First-principles data

## LiCl (lithium chloride) (space group P63/mmc), neutral Cl vacancy, 48-atom cell
hybrid DFT (HSE06) results
calculated widest gap near the Fermi level: 4.645 eV
calculated gap between filled and empty levels: 1.506 eV
net spin moment of the cell: 1 μB
largest spin moment on one atom: 0.022 μB
experiment: undoped LiCl (rock salt, Fm-3m): band gap = 9.4 eV (mostly low-temperature values)

## GaP (gallium phosphide)
OFR2 results
calculated widest gap near the Fermi level: 1.663 eV
calculated gap between filled and empty levels: 1.663 eV
experiment: band gap = 2.26 eV (300 K)

## SrMg2I6 (strontium magnesium iodide), Br incorporated on the I sublattice (next to 2 Mg and 1 Sr) in a sheet, 1 in 18
DFT (PBEsol) results
calculated widest gap near the Fermi level: 3.524 eV
calculated gap between filled and empty levels: 3.524 eV

## InAlSb2 (space group Pm), Ga substituting for In (site 3 of 3), 1 in 12
hybrid DFT (HSE06) results
calculated widest gap near the Fermi level: 1.232 eV
calculated gap between filled and empty levels: 1.232 eV

## InGa3Al4P8 (indium gallium aluminum phosphide) (space group R3m), neutral P vacancy (site 8 of 8), 48-atom cell
DFT (r2SCAN) results
remark: doubtful
calculated widest gap near the Fermi level: 0.701 eV

## Si (space group P2221), neutral vacancy (site 3 of 7), 72-atom cell
DFT (r2SCAN) results
calculated widest gap near the Fermi level: 0.226 eV
calculated gap between filled and empty levels: 0.226 eV
experiment: undoped Si (phase not stated): band gap = 1.1 eV (indirect, bulk)

## LiSr4B3N6 (space group Im-3m), neutral N vacancy, 28-atom cell
DFT (PBEsol) results
calculated widest gap near the Fermi level: 2.247 eV
calculated gap between filled and empty levels: 0.000 eV

## Ca3SiO (space group Imma), S incorporated on the Si sublattice, 1 in 6
hybrid DFT (HSE06) results
calculated widest gap near the Fermi level: 0.767 eV
calculated gap between filled and empty levels: 0.000 eV
experiment: undoped Ca3SiO (Imma): band gap = 0.87 eV (powder, diffuse reflectance)

## Han purple (BaCuSi2O6) (space group I4/mmm)
hybrid DFT (HSE06) results
remark: doubtful
calculated widest gap near the Fermi level: 3.726 eV

## Y2ZrO5 (yttrium zirconium oxide) (space group C2/c)
r2SCAN+D3(BJ) results
calculated widest gap near the Fermi level: 4.837 eV
calculated gap between filled and empty levels: 4.837 eV

## Mg2Cd3HgS6 (magnesium cadmium mercury sulfide) (space group Cm)
hybrid DFT (HSE06) results
calculated widest gap near the Fermi level: 2.275 eV
calculated gap between filled and empty levels: 2.275 eV

## SnHgS2 (tin mercury sulfide) (space group P3m1), Bi incorporated on the S sublattice (site 1 of 2), 1 in 18
optB86b-vdW results
calculated widest gap near the Fermi level: 0.414 eV
calculated gap between filled and empty levels: 0.000 eV